Computed values

With r2SCAN, we obtain for Ba$_3$In$_2$P$_4$ (No. 15) a bulk elastic modulus of 44 GPa.
Calculations on ClLi$_7$N$_2$ (No. 12) with HSE06 yield a calculated band gap of 2.24 eV.
In experiments on Li2B6O10 (Pna21), the formation enthalpy is -1113.7 kcal/mol (polycrystal, 298 K, solution calorimetry). Calculations on LiB3O5 (C2) with r2SCAN yield a ΔH$_f$ of -2.51 eV atom⁻¹.
With r2SCAN, we obtain for AlGd$_2$Ge$_2$H (No. 127) a calculated band gap of 0.00 eV.
In experiments on OsO2 (P42/mnm), the volume is 10.75 Å³/atom (diffraction) and the formation enthalpy is -1.018 eV/atom (298 K, Kubaschewski thermochemical tables). Calculations on osmium(IV) oxide (No. 87) (compare: structure) with RPBE yield a volume V from the Hammer–Hansen–Nørskov functional (RPBE) of 11.98 A^3/atom and a ΔE$_f$ (RPBE) of -0.651 eV atom⁻¹.
With PBEsol, we obtain for CsPaSe$_3$ (No. 221) a volume of 32.7 A^3/atom.
With HSE06+D3, we obtain for CsNbS2 (P63/mmc) a ΔH$_f$ of -1.35 eV atom⁻¹.
Experimentally, Fe3Pt (Cu3Au (L1_2) type, ordered, Pm-3m) has a saturation moment per atom of 2.2 μB (extrapolated to 0 K, magnetization). Experimentally, Fe3Pt (Cu3Au type, Pm-3m) has an ordered moment of 2.7 μB (for Fe, 4.2 K, atomically ordered). With r2SCAN, we obtain for Fe$_3$Pt (No. 166) a maximum on-site magnetic moment of 3.03 μB, a magnetisation μ$_{0M}$ of 2.04 T, a Fermi-level spin polarization magnitude of 45 % and a min(E$_{non}$-FM) − E$_{FM}$ of 171.4 meV per magnetic atom.
Calculations on tin dibromide (No. 60) with r2SCAN+rVV10 yield a volume of 36.0 A^3/atom.
With PBE, we obtain for C$_2$CrFe$_5$ (No. 11) a calculated band gap of 0.00 eV.
Calculations on Co2VO4 (I41/amd) (element: V) with PBEsol+U+V yield a mean linear-response U of 6.23 eV, a metal–ligand Hubbard ⟨V⟩ (LR) of 1.53 eV and a PBEsol+U+V d-orbital weight at the VBM of 37 %.
Calculations on ordered Cs$_{0.5}$K$_{0.5}$NiF$_3$ (No. 123) with r2SCAN yield a volume of 13.6 A^3/atom.
With r2SCAN, we obtain for BCoNi (No. 69) a ΔH$_f$ of -0.22 eV atom⁻¹.
Calculations on GaNV$_3$ (No. 63) with r2SCAN (remark: the magnetic order is undecided) yield a maximum on-site magnetic moment of 0.51 μB, a magnetisation μ$_{0M}$ of 0.00 T, a Fermi-level spin polarization magnitude of 0.0 % and a min(E$_{non}$-FM) − E$_{FM}$ of -4 meV per magnetic atom.
With HSEsol, we obtain for CsHfO2F (P4/mmm) a calculated minimum direct band gap of 4.75 eV, a calculated band-gap energy (incl. SOC) of 4.14 eV, a theoretical density of 7.99 g/cc and an energy above the convex hull of competing phases of 255 meV per atom.
Calculations on Cu$_2$I$_3$Rb (No. 63) with rev-vdW-DF2 yield a theoretical density of 4.87 g/cc and an energy above the convex hull of competing phases of 19 meV per atom.